Calculated properties

r²SCAN run on Ba3ZnGe3 (C2/m) finished: ħω_p = 0.95 eV, square root of the mean-square Fermi velocity = 2.91 ×10⁵ m/s, product of resistivity and mean free path = 171 ×10⁻¹⁶ Ω m², minimum unscreened plasma frequency = 0.80 eV, ωp,max = 1.13 eV, ρλ product along the best axis = 129 ×10⁻¹⁶ Ω m²
r2SCAN+U+rVV10 run on CrBaNaCl6 (P312) finished: nearest-neighbour Cr–Cl distance = 2.37 Å, nearest-neighbour Na–Cl distance = 2.72 Å, nearest-neighbour Ba–Cl distance = 3.06 Å
r²SCAN run on Pt2Li5H9 (I4/mcm) finished: ab-plane effective electron mass = 0.54 mₑ, me* along c = 0.27 mₑ
r2SCAN+rVV10 run on AuRbCl4 (C2/c) finished: energy separation ΔE to the next valence band = 0.00 eV
r²SCAN run on SnZn2Au8 (C2/m) finished: 5p-projected electron count per Sn site in the occupied bands = 2.7, band center ε_5p − EF of occupied Sn states = -3.72 eV
r²SCAN run on RhMn3 (Immm) finished: 3d-projected electron count per Mn site in the occupied bands = 5.5, band center ε_3d − EF of occupied Mn states = -3.46 eV, 4d-projected electron count per Rh site in the occupied bands = 8.5, band center ε_4d − EF of occupied Rh states = -2.90 eV
r²SCAN run on Sr2MgAg2 (C2/m) finished: elastic modulus c44 = 16.4 GPa, elastic modulus c55 = 16.1 GPa, elastic modulus c66 = 20.5 GPa, elastic modulus c15 = -2.2 GPa, elastic modulus c25 = 1.2 GPa, elastic modulus c35 = -3.2 GPa
r²SCAN run on Au2CuSr2 (Immm) finished: 3d-projected electron count per Cu site in the occupied bands = 9.9, band center ε_3d − EF of occupied Cu states = -2.46 eV, 5d-projected electron count per Au site in the occupied bands = 9.8, band center ε_5d − EF of occupied Au states = -4.76 eV
r2SCAN+rVV10 run on ordered Rb0.4Li0.6Br (C2/m) finished: 4p-projected electron count per Rb site in the occupied bands = 6.0, barycentre of the filled part of the Rb 4p band referenced to the valence band edge Ev = -9.01 eV, 4p-projected electron count per Br site in the occupied bands = 5.8, barycentre of the filled part of the Br 4p band referenced to the valence band edge Ev = -1.03 eV
GW (G0W0@r2SCAN) run on ordered Hf0.5Zr0.5O2 (I41/a) finished: calculated band gap = 6.43 eV
r²SCAN run on Sn3Na4F10 (C2/c) finished: volume per atom = 17.2 A^3/atom [observed: volume = 18.19 Å³/atom (diffraction)]
r²SCAN run on ScNi6B4 (I-42m) finished: ħω_p = 2.53 eV, square root of the mean-square Fermi velocity = 2.25 ×10⁵ m/s, product of resistivity and mean free path = 19.4 ×10⁻¹⁶ Ω m², minimum unscreened plasma frequency = 1.77 eV, ωp,max = 2.84 eV, ρλ product along the best axis = 15.7 ×10⁻¹⁶ Ω m²
r²SCAN run on La2Pt4AuGa3 (P-4m2) finished: intensity reflection coefficient at 450 nm = 42 %, intensity reflection coefficient at 550 nm = 48 %, intensity reflection coefficient at 633 nm = 52 %, intensity reflection coefficient at 650 nm = 54 %
r2SCAN+rVV10 run on C12H11CuIN3O (P-1) finished: formation energy from the elements = -0.08 eV per atom
r2SCAN+U run on VNpSr2O6 (P21/c) finished: energy above hull (E_hull) = 66 meV atom⁻¹, crystal density = 6.82 g cm⁻³
r2SCAN+rVV10 shifted to the HSE06 gap run on C28H26Si2 (P-1) finished: calculated excess of the optical onset over the energy gap = 0.07 eV, absorption threshold for vertical transitions at α = 10 μm⁻¹ = 1.54 eV, α_dir(589 nm) = 0.00 per μm, η_max of an ideal 0.5 μm thick solar cell (direct transitions only) = 25.8 %